First-principles data

## Zr2PtSi2 [Immm]
r²SCAN results
cell volume per atom: 16.9 Å³/atom

## VBr3 [C2/m], spins alternating (001) planes
r2SCAN+D3(BJ) results
cell volume per atom: 27.1 Å³/atom

## PbSrGeSe4 [#40]
GGA-PBEsol results
cell volume per atom: 27.8 Å³/atom

## Sn2NiPd3Sb6 [#148]
GGA-PBEsol results
cell volume per atom: 22.0 Å³/atom

## GaAu2Zn [#194]
GGA-PBEsol results
cell volume per atom: 17.3 Å³/atom

## C6F6 [P21/c]
r2SCAN+D3(BJ) results
remark: doubtful: two programs disagree under rVV10
cell volume per atom: 12.0 Å³/atom
experiment: C6F6 (I41/a): volume 12.62 Å³/atom (125 K, diffraction)

## LaAlGe [P-6m2]
WC results
cell volume per atom: 23.0 Å³/atom
experiment: LaAlGe (I41md): volume 23.23 Å³/atom (diffraction)

## CsCl-type InPd, under biaxial strain of -1.5% in the (111) plane
vdW-DF-cx results
cell volume per atom: 17.2 Å³/atom

## NbTi5HfSc [#38]
r²SCAN results
cell volume per atom: 18.8 Å³/atom

## Al4Ga3Ba2Ge [#115], under biaxial strain of +3% in the (001) plane
r²SCAN results
cell volume per atom: 23.7 Å³/atom

## Pb3Ca [#221], under biaxial strain of -2% in the (001) plane
GGA-PBEsol results
cell volume per atom: 28.3 Å³/atom
experiment: unstrained Pb3Ca (Pm-3m): volume 29.25 Å³/atom (diffraction)

## MnGaO3 [P63/mmc]
r²SCAN results
cell volume per atom: 10.5 Å³/atom

## C20H16Br2 [#2], external pressure of 6 GPa
r2SCAN+D4 results
remark: doubtful: the cell isn't fully relaxed
cell volume per atom: 8.2 Å³/atom
experiment: C20H16Br2 (P-1) at ambient pressure: volume 10.60 Å³/atom (133 K, diffraction)

## Mg3P2O8 [#64], under biaxial strain of -2% in the (001) plane
r²SCAN results
cell volume per atom: 9.5 Å³/atom
experiment: unstrained Mg3P2O8 (P21/c): volume 12.24 Å³/atom (296 K, diffraction)

## VNi4S4 [I-42m]
r²SCAN results
cell volume per atom: 15.1 Å³/atom

## Cu6Ni [#12]
EAM (force field) results
cell volume per atom: 11.7 Å³/atom

## AlTl2Mn5 [#139]
MACE-MPA-0 (machine-learned potential) results
remark: not the ground state; doubtful: it relaxed to a cell whose proportions differ from the given one's by over 8%
cell volume per atom: 15.7 Å³/atom

## CdO [Fm-3m]
LDA results
cell volume per atom: 12.5 Å³/atom
experiment: volume 12.95 Å³/atom (diffraction)

## Pd2Co3Fe3 [#99], external pressure of 9 GPa
MACE-MPA-0 (machine-learned potential) results
cell volume per atom: 12.1 Å³/atom

## RuScBa2O6 [#225]
MACE-MPA-0 (machine-learned potential) results
remark: not the ground state
cell volume per atom: 13.9 Å³/atom

## In2Ge2S7 [Fd-3m]
PET-OMAD-S (machine-learned potential) results
cell volume per atom: 20.1 Å³/atom

## MoNb2TiS8 [#44]
rev-vdW-DF2 results
cell volume per atom: 18.8 Å³/atom

## delafossite AgInO2
CHGNet 0.3.0 (machine-learned potential) results
cell volume per atom: 15.5 Å³/atom
experiment: volume 14.63 Å³/atom (diffraction)

## YHf2N3 [I4/mmm]
OFR2 results
cell volume per atom: 12.2 Å³/atom